DFT results

At the DFT (PBEsol) level, ordered Cu2Si0.5Ge0.5Te3 (space group Cm) shows a bulk modulus of 60 GPa.

At the PET-OMat-S (machine-learned potential) level, BaCd (space group Pmma) shows a bulk modulus of 20 GPa.

At the r²SCAN+rVV10 level, La substituting for U in U2Co2In (space group P4/mbm) (1 in 12) shows a density of states within about 0.4 eV of the Fermi level of 1.460 states/eV per atom.

According to HSE06+D3, a 2D form of CaMgP2Se6 (space group R3) (3 layers) has a cleavage energy of 0.19 J/m2.

At the HSE06 hybrid DFT level, neutral O at an interstitial site in Ga7As5Sb2 (space group P1) (28-atom cell, from the pure elements) shows a formation energy of -0.89 eV.

According to r2SCAN meta-GGA, SrRh6As4 (space group P-6m2) has a lattice constant a of 7.247 Å and a lattice constant c of 3.831 Å. When it is measured, a = 7.214, c = 3.823 Å (diffraction).

At the GAM level, a substitutional Ni impurity at the Pt site (site 2 of 2) in FeRh5Pt4 (space group P4/mmm) (12.5% Ni) (remark: not the ground state) shows a density of states within about 0.4 eV of the Fermi level of 1.303 states/eV per atom, a spin polarisation near the Fermi level of -20.86 %, a net spin moment of the cell of 21.39 μB and a largest spin moment on one atom of 3.232 μB.

At the HSE06 hybrid DFT level, a (010) film of MoRuNi (about 8 Å thick (on the ordered crystal's own axes)) shows a density of states within about 0.2 eV of the Fermi level of 0.635 states/eV per atom.

According to r2SCAN meta-GGA, the (0 0 1) Hf4AuS8 surface (space group F-43m) (15.6 Å film) (remark: doubtful: it includes the strain energy of another functional's geometry) has a surface energy of 0.44 J/m2.

At the AM05 level, a neutral Ba vacancy in Ba3Cr2S6 (space group R-3c) (44-atom cell, from the pure elements) (remark: not the ground state; doubtful: it includes the strain energy of another functional's geometry) shows a formation energy of 5.25 eV.

At the RS-DDH level, As substituting for N (site 2 of 5) in AlN (space group R3m) (1 in 35) shows a calculated widest gap near the Fermi level of 4.656 eV and a calculated gap between filled and empty levels of 4.656 eV. As measured, undoped AlN (P63mc) has a band gap of 6.28 eV.

At the HISS level, the (10-10) Zr6GeBi2 surface (space group P-62m) (19.8 Å film) shows a work function of 3.79 eV.